WMoTe$_4$ (Cm), nanosheet, thickness of 2 layers by PBE+D3(BJ) -> mean nearest-neighbour distance 2.720 Å, height difference Δz between the highest and lowest atoms 10.52 Å, mean interlayer spacing ⟨d⟩ 6.882 Å
WTiTeSe$_3$, nanosheet by MACE-MPA-0 (machine-learned potential) -> E$_{mix}$ (reference: WTiTe$_4$ and WTiSe$_4$ sheets of the same type) -16.14 meV atom⁻¹
ilmenite cobalt titanate by DFT (LDA) (remark: doubtful: it includes the strain energy of another functional's geometry) -> formation energy per atom -2.5 eV atom⁻¹; vs experiment: formation enthalpy = -1207 kJ/mol (298 K)
InGaAlN$_3$ (P3m1), neutral In vacancy (site 2 of 2), calculated in a cell of 36 atoms by DFT-PBEsol -> average outward relaxation of the first-neighbor shell around the defect 0.029 Å, maximum atomic displacement in the host lattice 0.176 Å
oldhamite (calcium sulfide), (0 0 1) surface, 11.3 Å thick by PW91 -> ionisation energy 4.9 eV
MgZnCd2O4 (Amm2) by MACE-MPA-0 (machine-learned potential) -> average volume per atom 15 Å³/atom
Ga$_3$As$_2$Sb(0 1 0) (Imm2), 18.6 Å thick by DFT-PBEsol -> ionisation energy 4.5 eV
indium, thin film exposing the (110) face, thickness: approx. 15 Å by DFT-r2SCAN -> density of states within about 0.2 eV of the Fermi energy 0.388 states/eV per atom
Cd$_2$ZrTiO$_6$ (R3) by DFT-PBEsol -> average electron effective mass 0.46 m₀
Cd$_2$SeTe (R3m), As incorporated on the Te sublattice, 1/7 substitution by rSCAN -> theoretical largest gap near E$_F$ 0.606 eV, theoretical gap between the highest occupied and lowest unoccupied levels 0.000 eV
MgCd$_3$Pb$_2$O$_8$ (R$\bar{3}$m) by MACE-MPA-0 (machine-learned potential) -> Voigt–Reuss–Hill shear modulus 38.23 GPa, E$_{VRH}$ 103.2 GPa, max. Γ phonon freq. (computed cell) 544.3 cm⁻¹, mixing energy relative to Cd$_2$PbO$_4$ and Mg$_2$PbO$_4$ in the Fd$\bar{3}$m structure 20.37 meV atom⁻¹, isotropic Poisson ratio (VRH) 0.349, v$_L$ (polycrystal) 4.722 km/s
Co (Fm-3m) by RPBE -> average volume per atom 11 Å³/atom; vs experiment: volume = 11.17 Å³/atom (diffraction)
Ga$_8$Se$_7$S, neutral Se vacancy (site 1 of 3) in a sheet, calculated in a cell of 32 atoms by HSE06@PBE -> ionisation energy 5.8 eV
hcp rhodium(0001) (P6$_3$/mmc), 17.5 Å thick by DFT-PBEsol -> density of states within about 0.2 eV of the Fermi energy 1.716 states/eV per atom
B1 magnesium selenide by DFT-HSE06 -> theoretical bandgap 2.6 eV; vs experiment: MgSe (zinc blende, F-43m): band gap = 4.05 eV (300 K)
silver copper sulfide(1 0 0) (Cmcm), 7.8 Å thick by revPBE+D3(BJ) (remark: doubtful: it includes the strain energy of another functional's geometry) -> surface energy σ 0.8 J m⁻²
B$_2$Te$_5$ (I4/m) by DFT-PBEsol -> average volume per atom 25 Å³/atom
AlIn$_3$P$_4$ (P$\bar{4}$3m) by DFT-PBEsol -> Voigt–Reuss–Hill shear modulus 35.13 GPa, E$_{VRH}$ 90.58 GPa, mixing energy relative to InP and AlP in the F$\bar{4}$3m structure 7.602 meV atom⁻¹, isotropic Poisson ratio (VRH) 0.289, empirical-model Hv 5.305 GPa, v$_L$ (polycrystal) 5.261 km/s
InAlBi$_2$(0 1 0) (Amm2), 12.1 Å thick by PBE+D3(BJ) (remark: doubtful) -> density of states within about 0.2 eV of the Fermi energy 0.599 states/eV per atom
α-cristobalite silica (P4$_1$2$_1$2) by HSEsol -> theoretical smallest valence-to-conduction band gap at the same k-point 7.285 eV; vs experiment: SiO2 (P42/mnm): optical gap = 8.75 eV (single crystal, 290 K, optical absorption threshold)
TaNbV$_2$P$_4$ (Cm) by DFT-PBEsol -> average distance d$_{avg}$ from Nb to the 6 nearest atoms 2.488 Å, average distance d$_{avg}$ from V to the 6 nearest atoms 2.420 Å
RuRh$_5$(1 0 0) (C2/m), 5.7 Å thick by DFT-PBEsol -> surface energy σ 2.7 J m⁻²
SrCuNiAs$_2$ (I$\bar{4}$m2), Bi incorporated on the As sublattice, 1/10 substitution by PBE+rVV10L -> density of states within about 0.4 eV of the Fermi energy 0.420 states/eV per atom
MgGeP2 (Pna21), (010) surface, 12.2 Å film by DFT-HSE06 -> ionisation energy 6.0 eV
HfNbS$_4$ (P2/m), nanosheet, 1 layer thick by PET-OMAD-S (machine-learned potential) (remark: doubtful: it includes the strain energy of another functional's geometry) -> formation energy per atom -1.3 eV atom⁻¹
Ga$_3$NP$_2$ (P3m1), O incorporated on the N sublattice, 1/4 substitution by DFT-PBEsol -> ΔE$_{sub}$ -2.2 eV
TaNbSe8 (P422), (100) surface, 6.0 Å film by DFT-PBE -> mean nearest-neighbour distance 2.486 Å, film thickness measured between the outermost atomic centers 4.076 Å, smallest interatomic separation 2.446 Å
CdZnS2 (P3m1), (11-20) surface, 7.9 Å film by HSE06@PBE -> ionisation energy 6.9 eV
Pt$_2$AuAg(0 1 0) (C2/m), 4.2 Å thick by EAM (force field) -> surface energy σ 1.9 J m⁻²
CdZn$_3$O$_4$ (Cm) by DFT-PBEsol -> average volume per atom 13 Å³/atom
NiCu$_2$ (Immm), neutral C in an interstitial position, calculated in a cell of 27 atoms by DFT-r2SCAN -> maximum atomic displacement in the host lattice 0.125 Å
wurtzite boron phosphide (P6$_3$mc) by DFT-PBE -> lattice parameter a 3.200 Å, lattice parameter c 5.306 Å, crystal density 2.950 g/cm³, mean nearest-neighbour distance 1.964 Å, average distance d$_{avg}$ from P to the 4 nearest atoms 1.970 Å; vs experiment: BP (cubic, F-43m): density = 2.9 g/cm³ (298 K)